Simulation summary

When Cr1 Ni5 (P4/mmm) is calculated with r²SCAN, the formation energy is 0.08 eV per atom.
When Ba1 Hf1 La2 O6 (R3) is calculated with MACE-MPA-0 (machine-learned potential), the volume is 17.3 Å³ per atom.
When N1 Sc1 Sn1 (P-6m2) is calculated with PBEsol, the density of states within about 0.2 eV of the Fermi level is 0.258 states/eV per atom.
We ran PBEsol on Au2 Ga1 Y2 (Cmmm) and found that its density of states within about 0.2 eV of the Fermi level is 0.600 states/eV per atom.
We ran N12 on In4P3Sb (I-42m) and found that its hole mass (harmonic mean over directions) is 0.100 m_e, its shear modulus (Hill average) is 31.41 GPa, its Young's modulus (Hill average) is 80.44 GPa, its elastic constant C11 is 88.95 GPa and its elastic constant C12 is 47.04 GPa.
When Au2SiSb (R-3m) is calculated with r²SCAN, the density is 11.20 g/cm³, the mean distance to the nearest neighbour is 2.656 Å, the lattice constant a is 3.899 Å, the lattice constant c is 18.37 Å and the mean distance from the Si site to its 6 nearest neighbours is 2.581 Å.
When A15 Zr3Sn is calculated with PET-OMAD-S (machine-learned potential) (remark: without LO-TO splitting), the highest zone-center phonon is 204 cm⁻¹.
When As3 Ga2 In2 Sb1 (P3m1) (+1.6% [1-100] uniaxial strain) is calculated with SG4, the volume is 27.0 Å³ per atom.
When Ir1 Pt10 Rh1 (C2/m) is calculated with r²SCAN, the mean distance from Rh to its 12 nearest neighbours is 2.764 Å and the mean distance from Ir to its 12 nearest neighbours is 2.760 Å.
When scheelite-type YVO4 (I41/a) is calculated with RS-DDH, the calculated band gap is 4.67 eV. Experiment gives YVO4 (I41/amd) a band gap of 3.8 eV.
We ran r²SCAN-L on Cr7 Mo1 (I4/mmm) and found that its density of states within about 0.2 eV of the Fermi level is 0.708 states/eV per atom.
When tetragonal PTO is calculated with r²SCAN, the lowest optical phonon at the zone centre (negative if imaginary) is 98.84 cm⁻¹.
We ran PBEsol on IrGe2 (Fm-3m) (remark: without LO-TO splitting) and found that its highest zone-center phonon is 182 cm⁻¹.
When Ge2 H3 Li1 O5 (P1) is calculated with r²SCAN, the lowest optical phonon at the zone centre (negative if imaginary) is 56.86 cm⁻¹, the mean electronic relative permittivity is 2.808 and the long-wavelength refractive index (mean over directions) is 1.676.
When Ca1 La2 O6 Zr1 (R3) is calculated with HSE06, the calculated smallest direct gap is 6.130 eV.
When Br3 Cs2 F1 H2 (Fmm2) is calculated with PBEsol, the lowest optical phonon at the zone centre (negative if imaginary) is -33.45 cm⁻¹, the mean electronic relative permittivity is 2.652 and the long-wavelength refractive index (mean over directions) is 1.629.
When Cl2 Fr1 K1 (R-3m) is calculated with PET-MAD-S 1.6+D3(BJ) (machine-learned potential), the volume is 37.3 Å³ per atom.
We ran HSE06 on Ca1 N4 Sr1 (C2) (+2% [010] uniaxial strain) and found that its lowest optical phonon at the zone centre (negative if imaginary) is 128.6 cm⁻¹.
We ran AK13 on Al6 As3 Ga1 P4 (R3m) and found that its hole mass (harmonic mean over directions) is 0.384 m_e.
We ran PBEsol on Ge1 Hf1 (Fm-3m) and found that its volume is 19.3 Å³ per atom.
When Co1 Hf1 Mo1 Zr1 (P4mm) is calculated with SCAN, the magnetic moment is 0.10 μB per atom.
We ran PBEsol+D3(BJ) on Ba2MgIn3 (Cm) and found that its density of states within about 0.2 eV of the Fermi level is 0.560 states/eV per atom.
We ran HSE06 on PdNi2AgIn2 (Cmmm) (remark: without LO-TO splitting) and found that its highest zone-center phonon is 239 cm⁻¹.
When β1-trinickel silicide is calculated with rev-vdW-DF2 (remark: without LO-TO splitting), the highest zone-center phonon is 326 cm⁻¹.
We ran LDA on Ge1 In1 Sb1 Te4 (R3m) (+2% isotropic strain within the (0001) plane) and found that its energy relative to the unstrained cell is 4.682 meV/atom and its mean in-plane stress, positive in tension is 1.294 GPa.
When As1 Cd1 N1 Th1 (R-3m) (-1.5% [11-20] uniaxial strain) is calculated with r²SCAN (remark: without LO-TO splitting), the highest zone-center phonon is 532 cm⁻¹.
We ran r²SCAN on Al1 B1 Ga3 P5 (R3m) and found that its volume is 18.6 Å³ per atom.
When Hg3 S2 Se1 (R3m) is calculated with PET-OMat-S (machine-learned potential), the formation energy is -0.14 eV per atom.
When Br1 Cl3 Na4 (Pm-3m) is calculated with r²SCAN, the static dielectric constant is 6.0.
When scheelite-type lutetium orthovanadate (I4_1/a) is calculated with optPBE-vdW, the volume is 11.7 Å³ per atom. As measured, LuVO4 (I41/amd) has a volume of 12.80 Å³/atom (298 K, diffraction).
We ran r²SCAN+rVV10 on AuSnAs (P3m1) and found that its density of states within about 0.2 eV of the Fermi level is 0.449 states/eV per atom and its mean Fermi velocity is 9.667 10⁵ m/s.
When Ta2O5 (tantala) (Pmmn) (-3% biaxial strain in (001), no Poisson relaxation) is calculated with PET-OMat-S (machine-learned potential), the energy relative to the unstrained cell is 44.84 meV/atom and the mean in-plane stress, positive in tension is -17.62 GPa.